Calculations on substitutional As on the Si site (site 5 of 6) in Sn<sub>2</sub>Ge<sub>2</sub>Si<sub>3</sub> (space group P1) (sublattice concentration 1/12) with PET-OMat-S (machine-learned potential) yield a substitution energy of 0.06 eV.
Calculations on a (001)-oriented surface of Rh<sub>2</sub>B (space group Pnnm) (9.4 Å thick film) with PBEsol yield a calculated band gap of 0.00 eV.
With r2SCAN+rVV10, we obtain for substitutional Nb on the vanadium site in CuPd<sub>2</sub>V (space group Fmmm) (sublattice concentration 1/8) (remark: doubtful: it includes the strain energy of another functional's geometry) a substitution energy of -0.27 eV.
Calculations on In<sub>2</sub>ZnCu<sub>2</sub>Se<sub>5</sub> (space group Cm) with r2SCAN0 yield a calculated band gap of 1.58 eV.
Calculations on substitutional La on the Ba site in barium azide (space group P2<sub>1</sub>/m) (sublattice concentration 1/4) with EV93 yield a calculated widest gap near the Fermi level of 3.832 eV and a calculated gap between filled and empty levels of 0.000 eV.
With HISS, we obtain for a (311)-oriented surface of fluorite-type radium fluoride (9.5 Å thick film) (remark: doubtful: it includes the strain energy of another functional's geometry) a surface energy of 0.68 J/m2.
Calculations on V15Rh (space group Pm-3m) with PBEsol+DMFT yield a largest lasting moment of a d shell in the paramagnet of 0.363 μB and a largest instantaneous moment of a d shell of 1.924 μB.
With r²SCAN, we obtain for the neutral Al vacancy (next to 8 Al, 1 Ca and 5 Ni) in Al<sub>7</sub>Ni<sub>5</sub>Ca (space group Imm2) (simulation box of 26 atoms) a density of states within about 0.4 eV of the Fermi level of 0.475 states/eV per atom.
Calculations on V<sub>2</sub>NbTaPbO<sub>11</sub> (space group R3m) with HSE06 yield a calculated band gap of 3.95 eV.
Calculations on a neutral S vacancy (next to 1 Sn and 2 Ta) in a sheet of TiSn2TaS8 (36-atom cell) with r²SCAN (remark: doubtful) yield a work function of 5.49 eV.
With PBEsol, we obtain for neutral antisite Pb on the Te sublattice (next to 4 Pb and 2 Sn) in SnPbTe<sub>2</sub> (space group Pmma) (simulation box of 32 atoms) a density of states within about 0.4 eV of the Fermi level of 0.285 states/eV per atom.
Calculations on substitutional Ca on the Co site in delafossite CoPdO<sub>2</sub> (space group R-3m) (sublattice concentration 1/7) with HSE06 (remark: doubtful) yield a density of states within about 0.4 eV of the Fermi level of 0.077 states/eV per atom.
Calculations on Zn<sub>2</sub>CaRb<sub>2</sub>S<sub>4</sub> (space group C2/m) with PBEsol yield a mean electronic relative permittivity of 4.574 and a long-wavelength refractive index (mean over directions) of 2.139.
With PBEsol, we obtain for gallium vanadate (space group P2/c) an electron effective mass of 1.51 m_e.
With mBEEF, we obtain for a (010)-oriented surface of zinc selenide (space group Pmmn) (12.3 Å thick film) an electron affinity of 3.86 eV. Experiment gives ZnSe (cubic, F-43m) an electron affinity of 4.09 eV.
With PBEsol, we obtain for a neutral N interstitial in MnPd14Ga (space group P4/mmm) (32-atom cell) a density of states within about 0.4 eV of the Fermi level of 1.082 states/eV per atom, a spin polarisation near the Fermi level of 1.59 %, a net spin moment of the cell of 8.632 μB and a largest spin moment on one atom of 3.885 μB.
Calculations on BiRhS (space group P2<sub>1</sub>3) with HSE06 yield a calculated widest gap near the Fermi level of 0.919 eV and a calculated gap between filled and empty levels of 0.919 eV.
Calculations on the neutral P vacancy (next to 4 In) in ordered In<sub>0.75</sub>Ga<sub>0.25</sub>P<sub>0.75</sub>As<sub>0.25</sub> (space group Amm2) (simulation box of 32 atoms) with PBEsol yield a calculated widest gap near the Fermi level of 0.345 eV and a calculated gap between filled and empty levels of 0.000 eV.
With PBEsol, we obtain for the (110) surface of MgZrNi2 (space group Fm-3m) (8.7 Å film) a density of states within about 0.2 eV of the Fermi level of 0.716 states/eV per atom.
Calculations on TaCs₂Br₂I₄ (space group C2/m, No. 12) with PBEsol yield a shortest distance between two atoms of 2.535 Å.
With r²SCAN, we obtain for substitutional Co on the vanadium site in VZrN<sub>2</sub> (space group I4<sub>1</sub>/amd) (sublattice concentration 1/8) (remark: not the ground state) a lattice constant a of 4.445 Å, a lattice constant c of 8.789 Å, a mean distance from the doped site to its 6 nearest neighbours of 2.260 Å and a change in volume per atom of -0.028 %.
With rVV10, we obtain for a sheet of NbSe2Br2 (space group C2/m) (1 layer) a calculated band gap of 1.04 eV.
Calculations on a (110)-oriented surface of BiTl<sub>5</sub>Se<sub>4</sub> (space group C2/m) (8.3 Å thick film) with LAK yield an electron affinity of 2.97 eV.
Calculations on BiIn<sub>2</sub>Sb (space group P-4m2) with LAK yield a calculated band gap of 0.00 eV.
With rev-vdW-DF2, we obtain for MgRh2Bi4 (space group R-3m) (remark: doubtful: it includes the strain energy of another functional's geometry) a formation energy of -0.05 eV/atom.
Calculations on cubic inverse perovskite Ca<sub>3</sub>GeO with HSE06 yield a lattice constant a of 4.717 Å. Experimentally, it has a = 4.728 Å (diffraction).
With LDA, we obtain for ordered BeSn<sub>0.5</sub>Si<sub>0.5</sub>P<sub>2</sub> (space group I-4) an electron effective mass of 0.32 m_e.
With r2SCAN+D3(BJ)-ATM+SOC, we obtain for a nanosheet of ordered InSe<sub>0.5</sub>S<sub>0.5</sub> (space group P6<sub>3</sub>mc) (number of layers: 4) a cleavage energy of 0.23 J/m2.
Calculations on Pt substituting for Al in chalcopyrite CuAlS2 (space group I-42d) (1 in 8) with MACE-MPA-0 (machine-learned potential) yield a substitution energy of 3.01 eV.
With optPBE-vdW, we obtain for Pt<sub>2</sub>Co (space group Cmcm) a calculated band gap of 0.00 eV.
With HSE06, we obtain for haydeeite (MgH<sub>6</sub>Cu<sub>3</sub>O<sub>6</sub>Cl<sub>2</sub>) a calculated gap between filled and empty levels of 3.803 eV and a largest spin moment on one atom of 0.766 μB.
Calculations on the neutral Al vacancy in AlRh<sub>4</sub>Ca<sub>2</sub>Si<sub>3</sub> (space group P-4m2) (40-atom supercell, elemental reference states) with r²SCAN (remark: doubtful) yield a formation energy of 1.36 eV.